Computed values

## Hf1 O8 Si1 Sn2 (Cmm2), Ge substitutional on Sn (Ge(Sn)) (site 1 of 2), 1 in 8
PET-OMAD-S (machine-learned potential) results
substitution energy: 0.37 eV

## I2 S1 Sb2 Se1 (Pmn21), neutral Sb antisite on the S site (Sb(S)), 24-atom cell, from the pure elements
LDA results
remark: doubtful: it includes the strain energy of another functional's geometry
formation enthalpy: 1.54 eV

## NbNiSi (F-43m), (110) surface, 7.9 Å film
r2SCAN results
work function φ: 4.79 eV

## Au1 Li1 S1 (Fddd), neutral interstitial Li (Li(i)), 24-atom cell, from the pure elements
PBEsol results
remark: doubtful: it includes the strain energy of another functional's geometry
formation enthalpy: 0.02 eV

## Hf3 P8 Si3 (Imm2), Ta substitutional on Hf (Ta(Hf)) (site 1 of 2), 1 in 6
PET-OMAD-S (machine-learned potential) results
substitution energy: 0.76 eV

## InGaSe2 (R3m), sheet, 1 layer
PBEsol results
remark: doubtful
E_vac − E_VBM: 6.08 eV

## theta-Al2O3 (C2/m), (100) surface, 17.4 Å film
LDA results
calculated direct band gap: 4.299 eV
measured: bulk Al2O3 (α (sapphire), R-3c): band gap 8.8 eV

## cubic Mo4GaSe8(001) slab, 10.1 Å film
PBEsol results
work function φ: 4.92 eV

## Pt1 S1 Se3 Sn1 (Pm), two-dimensional (2D) nanosheet, 2 layers
PBEsol results
remark: doubtful
EA: 4.52 eV

## Al2 Ga1 In1 O6 (R3), neutral Ga antisite on the In site (Ga(In)), 40-atom cell, from the pure elements
r2SCAN results
formation enthalpy: -0.72 eV

## Mo4STe7 (P3m1), Sn substituting for Mo (site 2 of 4), 1 in 12
PET-OMat-S (machine-learned potential) results
remark: doubtful: it includes the strain energy of another functional's geometry
substitution energy: 2.49 eV

## Al2 As1 Ga3 P4 (Imm2)
PBE results
enthalpy of formation: -0.48 eV/atom

## cubic calcium titanium trioxide
LDA results
VRH shear modulus G: 117.2 GPa
VRH Young's modulus: 295.6 GPa
single-crystal elastic constant C11: 402.3 GPa
single-crystal elastic constant C12: 108.1 GPa
single-crystal elastic constant C44: 100.6 GPa
measured: CaTiO3 (Pnma): shear modulus 106 GPa (ultrasonic interferometry)

## PbVO3 (P4mm), neutral O vacancy (1-fold site), 30-atom cell
PBEsol results
mean density of states in a window of roughly ±0.4 eV centred on EF: 0.411 states/eV per atom
spin polarization near the Fermi level: 83.37 %
M_tot per cell: 7.827 Bohr magnetons

## Zr2TiPtSi4 (Pm), neutral Pt-on-Si antisite (next to 2 Pt, 3 Si, 1 Ti and 4 Zr), 32-atom cell
PBE results
remark: doubtful: the average over energy may be far from the value at the Fermi level itself, and can even change the other way
mean density of states in a window of roughly ±0.4 eV centred on EF: 0.586 states/eV per atom

## phase III nitrate of potash(11-20) slab, 5.5 Å film
PBE0@PBE results
calculated direct band gap: 6.344 eV

## F12 Mn1 Sb2 (P-1), two-dimensional (2D) nanosheet, 2 layers
LDA results
remark: doubtful
mh* (harmonic average over directions): 3.350 m_e

## Pd2SnGe (Pmn21), (100) surface, 7.1 Å film
r²SCAN+rVV10 results
remark: doubtful
mean density of states in a window of roughly ±0.2 eV centred on EF: 0.406 states/eV per atom

## L12 Au3Cu
PBEsol results
a-axis length: 3.974 angstrom
measured: a = 3.98 Å (diffraction)

## Au1 Cs6 Cu1 O2 (P-6m2), neutral vacancy on the Cs sublattice (V(Cs)) (site 2 of 2), 30-atom cell
HSE06 results
calculated energy of the lowest unoccupied state relative to the highest occupied state: 1.771 eV
M_tot per cell: 1 Bohr magnetons
highest spin moment of any atom: 0.452 Bohr magnetons

## As2 In4 N1 Sb1 (Pmm2), C substitutional on As (C(As)) (site 1 of 2), 25% C
r2SCAN results
a-axis length: 4.069 angstrom
length of lattice vector b: 4.033 angstrom
c lattice constant: 11.89 angstrom
average distance from the impurity site to the 4 nearest atoms: 2.202 angstrom
ΔV_atom/V_atom: -6.626 %

## rock salt lutetium monosulfide
r2SCAN results
mean density of states in a window of roughly ±0.4 eV centred on EF: 0.376 states/eV per atom
VRH shear modulus G: 48.69 GPa
VRH Young's modulus: 127.5 GPa
single-crystal elastic constant C11: 280.8 GPa
single-crystal elastic constant C12: 26.54 GPa
single-crystal elastic constant C44: 22.23 GPa

## Cd1 Mg2 O4 Zn1 (P4/mmm), neutral vacancy on the Mg sublattice (V(Mg)), 32-atom cell, from the pure elements
PBE+D3(BJ) results
formation enthalpy: 5.93 eV

## C8 Mo1 Nb1 Ta2 Ti4 (Pm)
PET-OMAD-S (machine-learned potential) results
VRH shear modulus G: 158.9 GPa
VRH Young's modulus: 396.9 GPa
highest phonon frequency at q = 0 for the cell used in the calculation: 713.2 cm⁻¹
ΔE_mix vs. R3m Ti2TaNbC4 and R3m Ti2TaMoC4: 2.159 meV/atom
Poisson's ratio (Voigt–Reuss–Hill average): 0.249
polycrystalline P-wave velocity: 7.513 km s⁻¹

## As3 Se1 Zr2 (P4mm), neutral vacancy on the As sublattice (V(As)) (8-fold site), 24-atom cell, from the pure elements
PET-OMat-S (machine-learned potential) results
formation enthalpy: 0.42 eV

## Co1 Fe1(100) slab (Cmmm), 8.3 Å film
LDA (VWN) results
magnetic moment: 2.17 μ_B/atom

## Al2 N3 Sc1 (P3m1), neutral vacancy on the Sc sublattice (V(Sc)), 24-atom cell, from the pure elements
PBE results
remark: doubtful: it includes the strain energy of another functional's geometry
formation enthalpy: 8.76 eV

## C5 W6 (C2/m)
PBE results
average volume per atom: 11.0 Å³ per atom

## SnSe2 (stannic selenide) (I-42d), (110) surface plane, 22.3 Å film
PW91 results
EA: 5.09 eV
measured: SnSe2 (P-3m1): electron affinity 5.18 eV (n-type)

## Ga1 N4 Sc2 Y1 (Pmmm), neutral vacancy on the Ga sublattice (V(Ga)), 32-atom cell, from the pure elements
AM05 results
remark: doubtful: it includes the strain energy of another functional's geometry
formation enthalpy: 5.75 eV

## ordered Sc0.5In0.5N(001) slab (I41/amd), 4.5 Å film
WC results
remark: doubtful: it includes the strain energy of another functional's geometry
E_surf: 1.06 J/m^2

## Ta2 Ti1 W3(100) slab (P2/m), 11.2 Å film
r2SCAN results
remark: doubtful: it includes the strain energy of another functional's geometry
E_surf: 3.40 J/m^2